DFT results

| formula | space group | system | theory | remark | result | lab value |
|---|---|---|---|---|---|---|
| ZnC₄H₂O₄ | C2/c, #15 | C-site P (next to 1 H), 12.5% P-doped | evGW0@r²SCAN | doubtful | calculated widest gap near the Fermi level 3.737 eV | - |
| In₃GaP₄ | I2₁2₁2₁, #24 | neutral In-site vacancy (site 2 of 3), 32-atom simulation cell | HSE06 | - | calculated widest gap near the Fermi level 1.280 eV; calculated gap between filled and empty levels 0.000 eV | In0.75Ga0.25P (P63mc): band gap 1.6 eV (nanostructure, 10 K, photoluminescence assigned to band-to-band emission) |
| MgCu₂SiSe₄ | I4̄2m, #121 | - | PBEsol | - | calculated widest gap near the Fermi level 0.785 eV; calculated gap between filled and empty levels 0.785 eV | - |
| Sr₃Bi₂Se₆ | R3̄m, #166 | Bi-site As, substitution level 1/6 | HSE06+D3(BJ) | - | calculated widest gap near the Fermi level 1.107 eV; calculated gap between filled and empty levels 1.107 eV | - |
| RuAl₂ | Fddd, #70 | Ru-site Tc, substitution level 1/8 | HSE06 | - | calculated widest gap near the Fermi level 0.542 eV; calculated gap between filled and empty levels 0.000 eV | undoped RuAl2 (Fddd): band gap 0.3 eV (polycrystal, 95% dense, Arrhenius fit of resistivity above 500 K) |
| zinc-blende gallium nitride | F4̄3m, #216 | N-site Br, substitution level 1/16 | PBEsol | doubtful: the moment doesn't fit the electron count, so bands are partly filled on this k-mesh | calculated widest gap near the Fermi level 0.955 eV; calculated gap between filled and empty levels 0.000 eV | undoped GaN (cubic, F-43m): band gap 3.3 eV |
| K₃GeSe₃ | C2/m, #12 | Ge-site Ga, substitution level 1/4 | PBEsol | doubtful | calculated widest gap near the Fermi level 1.369 eV; calculated gap between filled and empty levels 0.000 eV | - |
| In₆GaPAs₆ | P1, #1 | - | HSE06 | - | calculated widest gap near the Fermi level 0.322 eV; calculated gap between filled and empty levels 0.322 eV | - |
| yttrium orthovanadate (YVO₄) | I4₁/amd, #141 | O-site C, substitution level 1/24 | HSE06 | - | calculated widest gap near the Fermi level 2.684 eV; calculated gap between filled and empty levels 2.684 eV; net spin moment of the cell 2 μB; largest spin moment on one atom 0.912 μB | undoped YVO4 (zircon, I41/amd): band gap 3.8 eV (single crystal, optical absorption and reflectance) |
| SnGeTe2 | Pm | neutral Ge-on-Sn antisite (site 2 of 2), 32-atom cell | HSE06 | - | calculated widest gap near the Fermi level 0.452 eV; calculated gap between filled and empty levels 0.452 eV | - |
| Y₂VAsO₈ | I4̄m2, #119 | - | HSE06 | - | calculated widest gap near the Fermi level 5.015 eV; calculated gap between filled and empty levels 5.015 eV | - |
| Zr₂N₂Se | P6₃/mmc, #194 | N-site Si, substitution level 1/16 | LDA | - | calculated widest gap near the Fermi level 0.372 eV; calculated gap between filled and empty levels 0.000 eV | - |
| Li₂CaPbCl₆ | R3, #146 | Li-site Na (site 2 of 2), substitution level 1/8 | PBEsol | - | calculated widest gap near the Fermi level 4.035 eV; calculated gap between filled and empty levels 4.035 eV | - |
| thallium carbonate (Tl₂CO₃) | C2/m, #12 | neutral interstitial O, 36-atom simulation cell | WC | - | calculated widest gap near the Fermi level 1.853 eV; calculated gap between filled and empty levels 1.853 eV | - |
| RbKAgP | P21/m | - | DSH | - | calculated widest gap near the Fermi level 2.385 eV; calculated gap between filled and empty levels 2.385 eV | - |
| Pb₂CdSeTe₂ | P3m1, #156 | neutral O in an interstitial position, 24-atom simulation cell | M06-SX | - | calculated widest gap near the Fermi level 1.086 eV; calculated gap between filled and empty levels 1.086 eV | - |
| BaAg2GeSeTe3 | P1 | neutral Ag vacancy (site 1 of 2), 32-atom cell | MS0 | - | calculated widest gap near the Fermi level 0.210 eV; calculated gap between filled and empty levels 0.000 eV | - |
| In2Si2O7 | C2/m | Pd substituting for In, 1 in 6 | vdW-DF2 | - | calculated widest gap near the Fermi level 0.863 eV; calculated gap between filled and empty levels 0.677 eV | - |
| CsRb₄F₅ | C2/m, #12 | neutral F-site vacancy (next to 1 Cs and 5 Rb), 30-atom simulation cell | HSE06 | - | calculated widest gap near the Fermi level 5.876 eV; calculated gap between filled and empty levels 0.691 eV; net spin moment of the cell 1 μB; largest spin moment on one atom 0.024 μB | - |
| Bi₄Se₃O₄ | Amm2, #38 | Bi-site Sn (site 1 of 3), 25% Sn-doped | AM05 | - | calculated widest gap near the Fermi level 0.433 eV; calculated gap between filled and empty levels 0.000 eV | - |
| BaMg2Sb2 | C2/c | - | HSE06 | - | calculated widest gap near the Fermi level 1.732 eV; calculated gap between filled and empty levels 1.732 eV | - |
| Ga₅Al₃Sb₈ | Cm, #8 | - | r2SCAN | - | calculated widest gap near the Fermi level 0.681 eV; calculated gap between filled and empty levels 0.681 eV | - |
| AcCd₂BiO₆ | R3, #146 | Cd-site Au (site 2 of 2), substitution level 1/6 | PBEsol | - | calculated widest gap near the Fermi level 1.194 eV; calculated gap between filled and empty levels 0.000 eV | - |
| La₂TaNbO₈ | P2, #3 | La-site Lu (site 1 of 2), substitution level 1/4 | DD-r²SCANH | - | calculated widest gap near the Fermi level 5.770 eV; calculated gap between filled and empty levels 5.770 eV | - |